First-principles data

Ga3As2Sb in P3m1, -2% biaxial strain in the (0001) plane by PET-MAD-S 1.6 (machine-learned potential) -> V/N 24.1 Å3/atom
MoSn2Se6 in R-3 by rev-vdW-DF2 -> V/N 24.4 Å3/atom
InGaP2 in Pmn21, -2.25% biaxial strain in the (001) plane by DFT (r2SCAN) -> V/N 22.3 Å3/atom
CuCl in I41/amd, #141 by DFT (PBE) -> V/N 23.4 Å3/atom [expt.: CuCl (P63mc): volume 21.25 Å³/atom (diffraction)]
HfZrTiN3 in Imm2, -2% biaxial strain in the (001) plane by PET-OMAD-S (machine-learned potential) -> V/N 10.6 Å3/atom
CdHgSeTe in R3m by SevenNet-0 (machine-learned potential) -> V/N 33.4 Å3/atom
Mn2Ge2Se3Te in Pm, #6 by rev-vdW-DF2 -> V/N 22.2 Å3/atom
LaFe3Sn2 in P6/mmm, #191, ε_biax = -0.8% in the (0001) plane by MACE-MPA-0 (machine-learned potential) -> V/N 19.0 Å3/atom